DFT results

Ba2FeTaO6 in P4/mmm, -1.6% biaxial strain in the (001) plane; DFT (LDA) (remark: not the ground state); net magnetic moment μ 0.38 μ_B/atom
Ti2Re2S7Se in No. 156, at a pressure of 2 GPa; DFT (LDA); net magnetic moment μ 0.00 μ_B/atom
MnSn2O2Cl2 in No. 12, spin spiral, turn angle 120°; B3LYP; net magnetic moment μ 0.00 μ_B/atom
NpBr3 in No. 176, (0001) plane strained biaxially by +0.8%; hybrid DFT (HSE06); net magnetic moment μ 1.00 μ_B/atom
TaVSn2Se8 in No. 2; optB88-vdW; net magnetic moment μ 0.12 μ_B/atom
CrRh2Se4 in No. 12, parallel (FM) spin order; DFT (r2SCAN); net magnetic moment μ 0.54 μ_B/atom
EuPd3B in No. 221; EV93; net magnetic moment μ 1.35 μ_B/atom
BaPrAlO4 in No. 107; ωB97X; net magnetic moment μ 0.29 μ_B/atom
MoCo in No. 166; WC (remark: not the ground state); net magnetic moment μ 0.28 μ_B/atom
Co2B in No. 140; BLYP; net magnetic moment μ 0.70 μ_B/atom [experimental value: saturation moment per atom 0.5222 μB (single crystal, easy-axis spontaneous magnetization from Arrott-Belov plots)]
TaFePt2 in No. 139, spin spiral, turn angle 120°; DFT (LDA); net magnetic moment μ 0.00 μ_B/atom
Sc3CoAg2 in No. 123, (001) plane strained biaxially by +2.25%, remaining dimensions unchanged; DFT (PBEsol); net magnetic moment μ 0.08 μ_B/atom
orthorhombic LaMnO3; DFT (r2SCAN); net magnetic moment μ 0.80 μ_B/atom
Fe6IrPdAl8 in No. 139; BEEF-vdW; net magnetic moment μ 0.19 μ_B/atom
FeCoPb in No. 194; WC; net magnetic moment μ 1.20 μ_B/atom
MnCo7 in No. 225; DFT (r2SCAN); net magnetic moment μ 1.92 μ_B/atom